First-principles data

## Ba1 Ni2 Si1 in P6_3/mmc, hexagonal
SevenNet-l3i5 (machine-learned potential) results
remark: without LO-TO splitting
top zone-centre optical mode: 368 cm⁻¹

## Co3 Mo3 Nb1 in P-6m2, hexagonal
PET-OMat-S (machine-learned potential) results
bulk modulus: 224 GPa

## Cu1 La1 Rh1 Y1, (110)-cut slab, about 10 Å thick, with Sc for the outermost La
HISS results
WF: 3.08 eV

## Ca3 Co1 Mn2 P6 Ru3 in F222, orthorhombic
r2SCAN results
electronic DOS in a window of about ±0.4 eV centered on the Fermi energy: 0.516 states/eV per atom

## As2 Ni7 Te1 in I4/mmm, tetragonal
r2SCAN+rVV10 results
remark: doubtful: it includes the strain energy of another functional's geometry
formation energy per atom: -0.12 eV atom⁻¹

## O8 Si1 Sr1 V2(10-10) surface in P-3, trigonal, 9.2 Å film
HISS results
theoretical minimum direct band gap: 5.466 eV

## PdF4 in I41md
SevenNet-0 (machine-learned potential) results
atomic volume: 13.3 Å3/atom
expt.: PdF4 (Fdd2): volume = 12.57 Å³/atom (diffraction)

## Bi2 I2 S1 Se1 in Pm, monoclinic, 2D slab, 1 layer
TASK results
remark: doubtful
ionization energy: 6.44 eV

## IrPt4Ni5 in P4/mmm
PBEsol results
bulk modulus: 263 GPa

## Hf1 S6 Sn2 in P-31m, trigonal, 2D slab, 2 layers
rVV10 results
remark: doubtful: the cells may differ in a second way, such as a distortion that only some of them made, so their differences needn't come from the stated change
CBM depth below vacuum: 6.05 eV

## Ga1 Ir3 Sc2(10-10) surface in P-3m1, trigonal, 3.8 Å film
rev-vdW-DF2 results
remark: doubtful: it includes the strain energy of another functional's geometry
γ_surf: 2.25 J/m²

## Au1 Ni1 Sb1(110) surface in F-43m, cubic, 6.4 Å film
r2SCAN+rVV10 results
WF: 4.81 eV